Computed values

chalcopyrite ZnGeAs2 (I-42d), +1.2% biaxial strain in the (110) plane
functional: GGA-PBEsol
remark: without LO-TO splitting
top optical phonon: 264 cm⁻¹
experiment: unstrained ZnGeAs2 (I-42d): highest zone-centre phonon = 276 cm⁻¹ (room-temperature micro-Raman)

Ca2HgF6 (Immm), +2.4% biaxial strain in the (001) plane, other dimensions held
functional: GGA-PBEsol
remark: without LO-TO splitting
top optical phonon: 344 cm⁻¹

CuIrLaZn (R3m, rhombohedral), at the lattice parameters of SrIrCuZn
functional: GGA-PBEsol
remark: without LO-TO splitting
top optical phonon: 228 cm⁻¹

cristobalite-type BO$_4$P, at p = 12 GPa
functional: GGA-PBEsol
remark: without LO-TO splitting
top optical phonon: 1081 cm⁻¹

RuTi$_2$Zn (P4/mmm, tetragonal), uniaxial strain ε = -2% along [001]
functional: GGA-PBEsol
remark: without LO-TO splitting
top optical phonon: 314 cm⁻¹

hexagonal CoGeMn, under biaxial strain of +0.8% in the (10-10) plane
functional: r2SCAN meta-GGA
remark: without LO-TO splitting
top optical phonon: 290 cm⁻¹

Ca$_4$I$_2$STe (P2/m, monoclinic)
functional: PET-OMat-S (machine-learned potential)
remark: without LO-TO splitting
top optical phonon: 250 cm⁻¹

HfRuSn (F-43m, cubic)
functional: DFT-LDA
remark: without LO-TO splitting
top optical phonon: 174 cm⁻¹

BCl$_3$ (P6$_3$/m, hexagonal), at p = 2 GPa
functional: PBEsol+D3(BJ)
remark: without LO-TO splitting
top optical phonon: 933 cm⁻¹

ordered In$_{0.5}$Al$_{0.5}$Sb (R3m, rhombohedral), uniaxial strain ε = -0.8% along [11-20]
functional: GGA-PBEsol
remark: without LO-TO splitting
top optical phonon: 314 cm⁻¹

F$_4$LiRh (Cmmm, orthorhombic)
functional: DFT-LDA
remark: without LO-TO splitting
top optical phonon: 594 cm⁻¹

AlFe (Cmcm, orthorhombic)
functional: r2SCAN meta-GGA
remark: without LO-TO splitting
top optical phonon: 402 cm⁻¹